Computed values

Compound & Space group & Case & Theory & Remark & Result & measured \\
\hline
La6As2SbBi3 & P-1 & Te substituting for Bi (site 2 of 2), 1 in 9 & r²SCAN & - & substitutional energy -1.67 eV & - \\
CaAgCuSi2 & - & (100) film, about 8 Å thick & HISS & - & average DOS within approximately ±0.2 eV of the Fermi level 0.240 states/eV per atom & - \\
zinc blende beryllium polonide & - & - & PET-MAD-S 1.6 (machine-learned potential) & - & GH 32.23 GPa; Young's modulus (Voigt–Reuss–Hill average) 78.87 GPa; elastic stiffness constant C11 78.12 GPa; elastic stiffness constant C12 32.23 GPa; elastic stiffness constant C44 40.48 GPa; Poisson's ratio (Voigt–Reuss–Hill average) 0.223 & - \\
ZrSnS4 (zirconium tin sulfide) & - & neutral zirconium monovacancy in a sheet, 36-atom cell, from the pure elements & HSE & - & defect formation enthalpy ΔHf 7.20 eV & - \\
intermetallic Pd6Ag5Bi(010) slab & Cmmm, orthorhombic & 6.2 Å film & r2SCAN+rVV10 & doubtful & average DOS within approximately ±0.2 eV of the Fermi level 0.267 states/eV per atom & - \\
KYGeS4 & P21, monoclinic & phosphorus atom occupying a sulfur lattice site (site 3 of 4), 1 in 16 & HISS & doubtful & calculated widest band gap in the vicinity of the Fermi level 1.850 eV & undoped KYGeS4 (P21): band gap 3.15 eV \\
TaCoAl2 & P4/mmm & (110) surface, 10.0 Å film & HSE & doubtful & WF 4.40 eV & - \\
Ca2Pd3AuSi4 (calcium palladium gold silicide) & P-4m2, tetragonal & neutral interstitial carbon, 30-atom cell & BEEF-vdW & - & average DOS within approximately ±0.4 eV of the Fermi level 0.416 states/eV per atom & - \\
PbSnSe2 (lead tin selenide) & P-1, triclinic & neutral lead monovacancy, 32-atom cell & DFT-LDA & - & calculated HOMO-LUMO energy gap ΔEHL 0.000 eV & - \\
BaGe3Se4 & Pm, monoclinic & arsenic atom occupying a selenium lattice site (site 4 of 4), 1 in 16 & HSE & doubtful: the cells may differ in a second way, such as a distortion that only some of them made, so their differences needn't come from the stated change & calculated widest band gap in the vicinity of the Fermi level 0.827 eV; calculated HOMO-LUMO energy gap ΔEHL 0.000 eV & - \\
MgCdHgS3 (magnesium cadmium mercury sulfide) & P3m1, trigonal & gallium atom occupying a mercury lattice site (site 2 of 2), 1 in 6 & HSE & - & calculated HOMO-LUMO energy gap ΔEHL 0.000 eV & - \\
MgRu2Ge2 (magnesium ruthenium germanide) & I4/mmm, tetragonal & - & r²SCAN & - & average DOS within approximately ±0.4 eV of the Fermi level 0.340 states/eV per atom & - \\
Ca3GaO & Pm-3m & Hg substituting for Ga, 1 in 7 & GGA-PBEsol & - & substitutional energy -0.24 eV & - \\
Y3NpH8 (yttrium neptunium hydride) & Pm-3m, cubic & - & DFT-LDA & not the ground state & E_f -0.66 eV atom⁻¹ & - \\
Cd4HgZn2S7 (cadmium mercury zinc sulfide) & Cm, monoclinic & phosphorus atom occupying a sulfur lattice site (site 3 of 7), 1 in 21 & r²SCAN & - & calculated widest band gap in the vicinity of the Fermi level 1.339 eV; calculated HOMO-LUMO energy gap ΔEHL 0.000 eV & - \\
intermetallic ScZr3Co8 & R3m, rhombohedral & titanium atom occupying a scandium lattice site, 1 in 4 & PET-OMat-S (machine-learned potential) & - & substitutional energy 0.17 eV & - \\
intermetallic La2Ag4ZnGa3 & P-4m2, tetragonal & neutral gallium monovacancy (4-fold site), 30-atom cell & r²SCAN & - & average DOS within approximately ±0.4 eV of the Fermi level 0.620 states/eV per atom & - \\
Ge8S3Te5 & Cm, monoclinic & neutral interstitial lithium, 32-atom cell, from the pure elements & r²SCAN & doubtful: it includes the strain energy of another functional's geometry & defect formation enthalpy ΔHf -0.24 eV & - \\
GaAl3N2P2(010) slab & Cm, monoclinic & 5.2 Å film & DFT-LDA & - & ionization energy 5.47 eV & - \\
monoclinic aluminium niobate & C2/m, monoclinic & hafnium atom occupying an aluminum lattice site, 1 in 6 & r²SCAN & doubtful & substitutional energy 0.16 eV & - \\
FrMnBr3 (francium manganese bromide) & P63/mmc, hexagonal & - & GGA-PBEsol & not the ground state & GH 6.89 GPa; Young's modulus (Voigt–Reuss–Hill average) 17.91 GPa; elastic stiffness constant C11 26.51 GPa; elastic stiffness constant C12 9.54 GPa; elastic stiffness constant C13 5.90 GPa; elastic stiffness constant C33 39.99 GPa & - \\
SrBiO2Br(010) slab & P21/m, monoclinic & 8.5 Å film & HSE & - & calculated band-gap energy 4.28 eV & - \\
titanite-type CaGe2O5 & C2/c, monoclinic & iridium atom occupying a calcium lattice site, 1 in 4 & GW (G0W0@r2SCAN) & - & calculated widest band gap in the vicinity of the Fermi level 2.749 eV; calculated HOMO-LUMO energy gap ΔEHL 2.749 eV & - \\
intermetallic La8RuIrPt2 & P2/m, monoclinic & neutral lanthanum monovacancy (next to 1 Ir and 2 Pt), 24-atom cell, from the pure elements & GGA-PBEsol & - & defect formation enthalpy ΔHf 2.38 eV & - \\